formula & space group & case & method & remark & result & measured \\
\hline
tetragonal AlGa₃P₄ & I4̄2m & point defect Cr(Ga) & the study of a defect (r2SCAN, against HSE06's band edges) & - & defect formation energy E_f (E_F at midgap, most favorable chemical potentials) 1.51 eV; ΔH_f of the defect at E_F = E_VBM + E_g/2 on its energetically preferred site, in its most favorable growth limit 1.51 eV & - \\
tetragonal Ga₂BeS₄ & I4̄ & - & GGA-PBEsol & - & ΔE_f -0.8 eV atom⁻¹ & - \\
monoclinic Sb₂AsS₂ (201̄) & C2/m & - & r2SCAN+rVV10 & - & γ_surf 0.3 J/m2 & - \\
monoclinic CdCu₂SiSe₃S (112̄) & Cm & - & r²SCAN & - & γ_surf 0.5 J/m2 & - \\
walstromite (Ca₂BaSi₃O₉) & - & - & a hybrid's calculation of manganese's light (HSE06 ΔSCF on r2SCAN+U's structure, scaled to measurement) & - & Mn²⁺ photoluminescence (PL) energy 2.16 eV & - \\
monoclinic RuBiSb₁₄Te₂₄ & Cm & - & r2SCAN+rVV10 & - & ΔE_f -0.1 eV atom⁻¹ & - \\
AlB2-type HfB₂ & - & - & r²SCAN & - & average volume per atom 10 Å³/atom & volume = 9.90 Å³/atom (diffraction) \\
tetragonal In₂Hg₂Na & I4/mmm & - & r2SCAN+rVV10 & - & average volume per atom 26 Å³/atom & - \\
rhombohedral IrCd₃O₆ & R3̄ & - & r²SCAN & - & D_calc 7.78 g/cm³; energy relative to competing phases 30 meV atom⁻¹; crystal binding energy relative to isolated atoms 3.79 eV atom⁻¹ & - \\
tetragonal Al₈Ag₇LiS₁₆ & I4̄ & - & r²SCAN & - & D_calc 3.68 g/cm³; energy relative to competing phases 0 meV atom⁻¹; crystal binding energy relative to isolated atoms 4.03 eV atom⁻¹ & - \\
orthorhombic BeGeN₂ & Pna2₁ & - & HSE & - & N_v*K* (electrons, HSE06) 1; HSE06 conduction-band effective mass in the light-mass direction 0.33 m_e; HSE06 electron effective mass along the heaviest direction 0.42 m_e; minimum vertical separation between the two lowest conduction bands near the CBM (HSE06) 1.28 eV; assured n-type complexity factor calculated with the HSE06 hybrid functional 1; assured DOS mass m_d* for electrons from HSE06 0.37 m_e & - \\
rhombohedral Fe₇W₆ (101̄4) & R3̄m & - & r²SCAN & - & γ_surf 3.1 J/m2 & - \\
rhombohedral ZrKS₂ (101̄7) & R3̄m & - & r²SCAN & - & γ_surf 0.5 J/m2 & - \\
V3BO6 & Pnma & - & r2SCAN+U & - & maximum local magnetic moment 1.51 Bohr magnetons; net magnetization 0.72 T; FM stabilisation energy against the most favourable competing order 2 meV per magnetic atom & - \\
monoclinic In₂Ge₂O₇ & - & point defect V(O)⁰ & HSE & - & ΔM_tot per vacancy 0.00 Bohr magnetons & - \\
monoclinic Ir₂Ba₅ & C2/c & - & r²SCAN & - & calculated energy gap 0.0 eV & - \\
monoclinic As₄Se₂S₃ & C2/c & - & r2SCAN+D4 & - & average volume per atom 26 Å³/atom & - \\
tetragonal PrAsO₄ & I4₁/a & - & HSE & without spin-orbit coupling & N_v*K* (electrons, HSE06) 1.2; HSE06 conduction-band effective mass in the light-mass direction 0.61 m_e; HSE06 electron effective mass along the heaviest direction 0.91 m_e; minimum vertical separation between the two lowest conduction bands near the CBM (HSE06) 0.91 eV; assured n-type complexity factor calculated with the HSE06 hybrid functional 1; assured DOS mass m_d* for electrons from HSE06 0.46 m_e & - \\
B2 CdAg (110) & - & - & r²SCAN & - & γ_surf 0.8 J/m2 & - \\
tetragonal Ga₂Sr₃O₆ (001) & I4/mmm & - & r²SCAN & on (001), with the saddle 0.64 eV below the gas & E_a(H₂O(g) dissociative adsorption, this run's XC functional) 0.00 eV & - \\
monoclinic AuSrO₂ & C2/m & - & r²SCAN & - & modulus of rigidity 35 GPa; Young's modulus (Y) 93 GPa & - \\
orthorhombic Mo₃Ti₃B₄ (122) & Amm2 & - & the study of adsorption in HSE06+D4 (starting from r2SCAN's structures) & - & E_ads of CO (HSE06+D4) -2.589 eV & - \\
monoclinic FeLiGe₂O₆ & C2/c & point defect Oᵢ & r2SCAN+U & - & single-atom oxygen binding energy in the host -1.76 eV; effective volume of one added oxygen atom 36.5 Å^3; change in total magnetization of the cell upon insertion of one O atom 0.00 Bohr magnetons & - \\
rhombohedral YGd₃O₆ & R3̄ & - & r2SCAN+rVV10 & - & average volume per atom 15 Å³/atom & - \\